First-principles data

LAK predicts that Ni3V2O8 (Cmce) has an a of 5.976 Å, a cell parameter along the b axis of 11.477 Å and a c-axis length of 8.284 Å. Measurements on it find a = 5.932, b = 11.385, c = 8.239 Å (powder, 299 K, X-ray diffraction, on the paper's own axes).
DFT (LDA) predicts that BaSi2O5 (Pnma) has an ε∞ of 2.84.
DFT-PBEsol gives CaAl4O7 (C2/c) an a of 12.891 Å, a cell parameter along the b axis of 8.908 Å and a c-axis length of 5.441 Å. In experiments on it, a = 12.886, b = 8.883, c = 5.442 Å (295 K, powder X-ray diffraction, on the paper's own axes).
PBE+D3 gives K3Cr2P3S12 (P21/c) (remark: it relaxed far from the starting structure) an E_form of -0.74 eV/atom.
DFT-r2SCAN gives monoclinic NaCeP2Se6 (P21/c) a cohesive energy per atom of 3.63 eV/atom.
revPBE+D3 predicts that rock-salt LiCl has an a of 5.007 Å. As measured, it has a = 5.15 Å (rock salt).
DFT-r2SCAN gives cubic ZnTe (F-43m) a cohesive energy per atom of 2.43 eV/atom. Experimentally, it has a cohesive energy of 109 kcal/mol.
DFT-PBE predicts that LaFeO3 perovskite (Pnma) has an a of 5.655 Å, a cell parameter along the b axis of 7.886 Å and a c-axis length of 5.556 Å. In experiments on LaFeO3 (Pnma), a = 5.566, b = 7.854, c = 5.554 Å (orthorhombic perovskite, ceramic, 300 K, Pnma setting, powder XRD, on the paper's own axes).
HSEsol predicts that iridarsenite (IrAs2) has an a of 6.013 Å, a cell parameter along the b axis of 6.035 Å, a c-axis length of 6.122 Å and a unit cell parameter beta of 113.17 °. When it is measured, a = 6.055, b = 6.072, c = 6.159 Å (powder, on the paper's own axes).
revPBE predicts that monoclinic Al2Mo3O12 (P21/c) has a calculated minimum direct band gap of 3.74 eV.
r2SCAN+D3 predicts that eitelite Na2Mg(CO3)2 has an isotropic modulus of rigidity of 43.2 GPa, an E (polycrystalline average) of 110 GPa, an isotropic Poisson ratio ν of 0.273, an elastic modulus C11 of 193 GPa, an elastic modulus C12 of 51.3 GPa and an elastic modulus C13 of 38.0 GPa.
PBE+D3 predicts that Eu2W3O12 (C2/c) (remark: D3 may have made this false) has a Eu spin magnetic moment ms of 5.99 Bohr magnetons.
HSE06+D3 gives TmFeO3 (Pnma) (remark: of the electrons alone, at long wavelengths) a refractive index of 2.22 and a double refraction of 0.0590.
PBE0 predicts that monoclinic KEuPSe4 (P21/m) (on the r2SCAN+rVV10 structure) has a calculated band gap Eg of 2.28 eV. When it is measured, the band gap is 1.88 eV.
r2SCANh gives α-Mn3O4 an E_form of -2.13 eV/atom. In experiments on Mn3O4 (I41/amd), the formation enthalpy is -1386.6 kJ/mol (298 K).
AM05 gives Na3As-type Na3Sb a volume per atom of 29.4 Å^3/atom. In experiments on Na3Sb (P63/mmc), the volume is 29.48 Å³/atom (diffraction).
PET-OMat (a learned potential that was trained on PBE), at its own relaxed structure and not DFT's gives La5Ge3 (P63/mcm) a volume per atom of 30.5 Å^3/atom.
r2SCAN+D3 predicts that baryte (BaSO4) has a static relative permittivity of 10.3. As measured, BaSO4 (Pnma) has a static permittivity of 7.7 (barite, single crystal, principal axis 3).
r2SCAN+rVV10 predicts that Li3NiCoMnO6 (C2) has a volume per atom of 8.2 Å^3/atom.
G0W0 from PBE predicts that ThO2 (Fm-3m) (on the r2SCAN structure) has a calculated minimum direct band gap of 7.08 eV. In the lab, it shows a band gap of 5.4 eV (fluorite (cubic), single crystal, spectroscopic ellipsometry).
DFT-r2SCAN predicts that pyrite FeS2 (Pa-3) has a compression modulus of 155 GPa. In experiments on FeS2 (Pa-3), the bulk modulus is 147.4 GPa (pyrite).
DFT-HSE06 predicts that zinc-blende GaP (F-43m) has a volume per atom of 20.4 Å^3/atom. As measured, it has a volume of 20.24 Å³/atom (diffraction).
RPBE gives SbAs (R3m) an a of 4.111 Å and a c-axis length of 11.646 Å. Experiment gives it a = 4.066, c = 10.889 Å (single crystal, 295 K, single-crystal X-ray diffraction).
revPBE predicts that Cs2SnI6 double perovskite (remark: without LO-TO splitting) has a highest optical phonon frequency at Γ of 145 1/cm.